First-principles data

Q: What does r2SCAN+rVV10 give for tetragonal copper cadmium germanium sulfide in No. 82 (on the lattice of Cu2ZnGeS4)?
A: The computed electronic band gap is 1.07 eV.
In experiments on unstrained Cu2CdGeS4 (orthorhombic wurtzite-like, Pmn21), the band gap is 2.05 eV (quoted from earlier experiment).

Q: What does HSE give for AgBi3S6 in P-1 (+1.6% uniaxial strain along [010])?
A: The computed electronic band gap is 0.00 eV.

Q: What does DFT-LDA give for monoclinic Cu2Se3SnTeZn in No. 8 (+1.2% biaxial strain in the (001) plane)?
A: The computed electronic band gap is 0.00 eV.

Task: estimate the DFT-LDA result for monoclinic arsenic(III) telluride in No. 12.
Answer: computed electronic band gap 0.00 eV
As measured, As2Te3 (monoclinic, C2/m) has a band gap of 1.0 eV (0 K).

Task: estimate the r2SCAN+rVV10 result for monoclinic HfS6TiZr in No. 8 (+1.2% uniaxial strain along [010]).
Answer: computed electronic band gap 0.71 eV

Task: estimate the LAK result for trigonal BaMnO6W in No. 149 (+2% uniaxial strain along [11-20], other dimensions held).
Answer: computed electronic band gap 2.37 eV

Q: What does r²SCAN give for rhombohedral CdIn2O6Si in No. 148?
A: The computed electronic band gap is 1.80 eV.

Task: estimate the WC result for monoclinic B2F10Li3Na in No. 12 (-0.5% biaxial strain in the (001) plane).
Answer: computed electronic band gap 7.54 eV

Q: What does HSE give for orthorhombic GaLaSeTe in No. 26?
A: The computed electronic band gap is 0.63 eV.

Task: estimate the revPBE0 result for monoclinic Al2As5BGaIn in No. 8 (+1% biaxial strain in the (001) plane).
Answer: computed electronic band gap 2.10 eV

Task: estimate the HSE03 result for trigonal F6LiRbZn in No. 149 (on the lattice of RbLiHgF6).
Answer: computed electronic band gap 0.00 eV

Task: estimate the HSE result for rhombohedral In3S6Sc in No. 146.
Answer: computed electronic band gap 2.33 eV

Q: What does GGA-PBEsol give for NaH3N3C3O3Cl in R3m?
A: The computed electronic band gap is 4.80 eV.

Task: estimate the GLLB-SC result for trigonal PbSSeZn in No. 156.
Answer: computed electronic band gap 2.24 eV

Q: What does HISS give for monoclinic HfS3SeSn in No. 6?
A: The computed electronic band gap is 0.89 eV.

Task: estimate the HSE result for alpha-PbO2-type germanium oxide.
Answer: computed electronic band gap 4.02 eV
When GeO2 (rutile, P42/mnm) is measured, the band gap is 4.68 eV (10 K, optical absorption).

Task: estimate the HSE result for WAs2 in C2/m (+0.5% biaxial strain in the (001) plane).
Answer: computed electronic band gap 0.00 eV

Q: What does GGA-PBEsol give for monoclinic As2Hg3In3PSe3 in No. 8 (+4.5% biaxial strain in the (010) plane)?
A: The computed electronic band gap is 0.00 eV.

Task: estimate the r²SCAN result for Rh2O3(II)-type indium sesquioxide (+0.75% uniaxial strain along [010]).
Answer: computed electronic band gap 1.55 eV
When unstrained In2O3 (bixbyite) is measured, the band gap is 2.9 eV (direct, dipole-forbidden).

Q: What does M05-2X give for rhombohedral Mg3S3Se2Zn2 in No. 160 (-2.25% uniaxial strain along [1-100])?
A: The computed electronic band gap is 5.46 eV.

Task: estimate the AM05 result for rhombohedral Co3CuMo2 in No. 166.
Answer: computed electronic band gap 0.00 eV

Q: What does evGW@r2SCAN give for monoclinic BeHgS2Se2Zn2 in No. 3?
A: The computed electronic band gap is 2.43 eV.

Q: What does HSE give for rhombohedral AlB4N5 in No. 160?
A: The computed electronic band gap is 4.23 eV.

Q: What does AM05 give for tetragonal ordered CdS0.2Te0.8 in No. 82 (+2.25% shear strain between [001] and [110])?
A: The computed electronic band gap is 0.78 eV.

Task: estimate the r2SCANh result for triclinic Mg3S2Se2Te2Zn3 in No. 1.
Answer: computed electronic band gap 2.36 eV

Task: estimate the HSE result for 2-manganese tetraphosphide in No. 2 (+1% biaxial strain in the (010) plane).
Answer: computed electronic band gap 1.58 eV
In experiments on unstrained MnP4 (monoclinic 8-layer (8L), C2/c), the band gap is 0.28 eV (single crystal, thermal gap, twice the resistivity activation energy, resistivity vs temperature).

Q: What does HISS give for Ba2CaSrTaNbO9 in P3m1?
A: The computed electronic band gap is 5.45 eV.

Q: What does GGA-PBEsol give for Ta2CuAl5 in P4/mmm?
A: The computed electronic band gap is 0.00 eV.

Task: estimate the HSE result for NbTaCN in P31m.
Answer: computed electronic band gap 0.00 eV

Q: What does HSE give for rhombohedral BaRhSi2 in No. 166?
A: The computed electronic band gap is 0.00 eV.

Task: estimate the r2SCANh result for antifluorite magnesium silicide (+1.2% uniaxial strain along [001]).
Answer: computed electronic band gap 0.75 eV
Measurements on unstrained Mg2Si (Fm-3m) find a band gap of 0.78 eV (0 K).

Task: estimate the r2SCAN+SOC result for monoclinic C3GeSi3Sn5 in No. 8 (+1% biaxial strain in the (010) plane).
Answer: computed electronic band gap 0.00 eV